Simulation summary

We ran HSE06 on CsCdAs [P4/nmm, No. 129] and found that its theoretical minimum direct band gap is 0.889 eV and its hole eff. mass (directional harmonic avg.) is 0.436 m₀.
When Mg6HgS6Se [R3m, No. 160] is calculated with HSE06, the theoretical minimum direct band gap is 2.234 eV.
We ran PBE0 on Al2CO [R-3m, No. 166] and found that its theoretical minimum direct band gap is 2.482 eV.
When Ga2AlAs3 [P3m1] (+2.4% biaxial strain in the (0001) plane) is calculated with PBEsol, the theoretical minimum direct band gap is 0.335 eV.
We ran DD-r²SCANH on Nb2O5 [C2/m, No. 12] (+0.8% [100] uniaxial strain) and found that its theoretical minimum direct band gap is 5.251 eV. Measurements on unstrained Nb2O5 (orthorhombic T-phase, Pbam) find a band gap of 3.42 eV (powder, UV-vis spectroscopy).
When ordered CdSe0.5Te0.5 [P-4m2, No. 115] (-1.5% [001] uniaxial strain) is calculated with SCAN, the theoretical minimum direct band gap is 0.796 eV.
We ran HSE06 on K2GeBr4 [C2/m, No. 12] (biaxially strained by -1% in the (001) plane) and found that its theoretical minimum direct band gap is 3.418 eV.
When MgSe [P4_2/mnm, No. 136] (+1.6% biaxial (100) strain at constant perpendicular cell length) is calculated with evGW@r²SCAN, the theoretical minimum direct band gap is 4.757 eV. Experimentally, unstrained MgSe (zincblende, F-43m) has a band gap of 4.0 eV.
When HgTe [P3_221, No. 154] (applied [11-20]–[0001] shear of +3.6%) is calculated with HSE06, the theoretical minimum direct band gap is 1.421 eV, the strain energy per atom is 1.870 meV per atom and the shear stress σ_s is 0.481 GPa. In the lab, unstrained HgTe (F-43m) shows a band gap of 0.0 eV (300 K).
We ran LAK on ilmenite-type LiNbO3 and found that its theoretical minimum direct band gap is 4.639 eV. When LiNbO3 (R3c) is measured, the smallest direct gap is 3.8 eV (single crystal, optical absorption).
When SrCF [C2/m, No. 12] is calculated with mBJ, the theoretical minimum direct band gap is 5.228 eV.
We ran RS-DDH+SOC on ordered CaTe0.25Se0.75 [R-3m, No. 166] and found that its theoretical minimum direct band gap is 3.420 eV.
We ran r²SCAN+D3(BJ) on In4O4I3Br [Cm, No. 8] and found that its theoretical minimum direct band gap is 1.426 eV.
We ran PBEsol on ThOF2 [Pmmn, No. 59] and found that its theoretical minimum direct band gap is 4.481 eV.
We ran r²SCAN on TiSi2C3 [P3m1, No. 156] (at p = 15 GPa) and found that its theoretical minimum direct band gap is 1.330 eV.
We ran evGW@r²SCAN on CsScS2 [C2/c, No. 15] and found that its theoretical minimum direct band gap is 5.824 eV.
We ran GLLB-SC on YWN3 [Pm] (+2.4% biaxial strain in the (001) plane, other dimensions held) and found that its theoretical minimum direct band gap is 2.320 eV.
We ran HSE06 on Al4As3Bi [P-43m] (on the lattice of Ga4As3Bi) and found that its theoretical minimum direct band gap is 0.989 eV.
We ran r²SCAN on scheelite ZrGeO4 (biaxially strained by -0.75% in the (001) plane) and found that its theoretical minimum direct band gap is 4.854 eV.
We ran HISS+SOC on Sr2YScAg2Se6 [Cm, No. 8] and found that its theoretical minimum direct band gap is 1.720 eV.
We ran HSE06 on Ba2Sr2Ti2Te7Se [P1] (at 2 GPa) and found that its theoretical minimum direct band gap is 1.435 eV.
We ran HSE06 on CdSn4S2Se3 [R3m] and found that its theoretical minimum direct band gap is 1.355 eV.
We ran PBEsol+D3(BJ) on ordered Zn0.5Hg0.5Te [Pmn2_1, No. 31] (at p = 1 GPa) and found that its theoretical minimum direct band gap is 0.249 eV.
We ran HISS on kesterite-type Cu2ZnGeTe4 and found that its theoretical minimum direct band gap is 1.264 eV.